DFT-r2SCAN gives tetragonal CoFe4V5 in P4/mmm a volume of 12.4 Å³ per atom.
r²SCAN+rVV10 gives LuScS2Br2 in Pmm2 a volume of 26.4 Å³ per atom.
r²SCAN+rVV10 gives orthorhombic LaTe3TlZn in Cmcm a volume of 33.7 Å³ per atom.
DFT-r2SCAN predicts that monoclinic Co3N3Nb2V4 in C2/c has a volume of 11.1 Å³ per atom.
Measurements on C14H12CdN8S2 (P-1) find a volume of 12.01 Å³/atom (296 K, diffraction). r²SCAN+rVV10 predicts that triclinic C14H12CdN8S2 in P-1 has a volume of 11.3 Å³ per atom.
DFT-r2SCAN gives monoclinic Ag2Pt3Se8 in C2/m a volume of 22.9 Å³ per atom.
r²SCAN+U+rVV10 predicts that Ni(HSeO3)2·4H2O in C2/c has a volume of 10.1 Å³ per atom.
DFT-r2SCAN gives YZr5 in Cm a volume of 24.6 Å³ per atom.
DFT-r2SCAN predicts that LaCoSb3 in Pbcm has a volume of 24.7 Å³ per atom.
DFT-r2SCAN gives hexagonal BaCa2Zn6 in P6/mmm a volume of 23.8 Å³ per atom.
r²SCAN+rVV10 gives triclinic Ag2Cl8SnTl in P-1 a volume of 25.8 Å³ per atom.
DFT-r2SCAN predicts that Rb2Pb(SeO3)2 in R-3m has a volume of 19.0 Å³ per atom.